First-principles data

At the PBEsol level, Ti₂WTaSi₄ (space group Pmm2, #25) (+1% (100) biaxial strain) shows a longest distance from Ti to its first shell of neighbours of 2.969 Å and a strain normal to the (100) plane of -1.185 %.
At the LDA level, Cd₂SeTe (space group R3m, #160) shows a volume of 30.5 Å³ per atom.
At the PBEsol level, wurtzite BeO (space group P63mc) (+2% uniaxial strain along [11-20]) shows a lattice constant a of 2.699 Å, a lattice constant c of 4.365 Å, a density of 2.980 g/cm³, a mean distance to the nearest neighbour of 1.647 Å, a shortest distance from O to its first shell of neighbours of 1.647 Å and a longest distance from O to its first shell of neighbours of 1.659 Å. Measurements on unstrained BeO (P63mc) find a = 2.698 Å. Measurements on unstrained BeO (wurtzite, P63mc) find a density of 3.01 g/cm³ (X-ray density).
According to PBEsol, NbTaP₂ (space group Imm2, #44) has a volume of 15.5 Å³ per atom.